Computed values

GGA-PBEsol run on Hf2CN in No. 166 finished: average DOS within approximately ±0.2 eV of the Fermi level = 0.227 states/eV per atom, average Fermi velocity = 8.856 10⁵ m/s
GGA-PBE run on ordered Sn0.5Ge0.5O2 in No. 30 (remark: doubtful) finished: static k value = 17.0
r²SCAN run on RbBi in P4/mmm finished: theoretical bandgap = 0.00 eV
GGA-PBEsol run on SiC in R3m, at 6 GPa finished: theoretical bandgap = 0.00 eV; vs experiment: SiC (4H, P63mc) at ambient pressure: band gap = 3.26 eV (below 5 K)
GGA-PBEsol run on Ni3Cu3Sn2 in Pm, +2% uniaxial strain along [100] finished: average volume per atom = 13.1 Å3/atom
rVV10 run on Co2Au3In3 in P3m1, +1.5% uniaxial strain along [0001] finished: average volume per atom = 21.6 Å3/atom
r2SCAN+D4 run on antimony telluride, sheet, +4% in-plane uniaxial strain perpendicular to the shortest lattice vector finished: conduction-band effective mass = 0.11 mₑ
PET-OMat-S (machine-learned potential) run on Hf3Ni2Si3 in Cmcm finished: average volume per atom = 15.3 Å3/atom; vs experiment: volume = 15.35 Å³/atom (diffraction)
GGA-PBEsol run on SnMoO4 in No. 65, shear strain of +1.2% between the [010] and [100] directions finished: average DOS within approximately ±0.4 eV of the Fermi level = 0.437 states/eV per atom, highest spin moment of any atom = 1.334 μB
GGA-PBE run on CoRh6Mn in No. 187, uniaxial strain ε = -1.2% along [1-100] finished: mean transverse strain ε_trans = 0.325 %
PET-OMAD-S+D3(BJ) (machine-learned potential) run on Sn3S4Se2 in No. 8, (001) plane strained biaxially by -0.75% finished: average volume per atom = 21.8 Å3/atom
r²SCAN run on SnGeSi2O8 in No. 44, uniaxial strain ε = +0.5% along [010] finished: conduction-band effective mass = 0.33 mₑ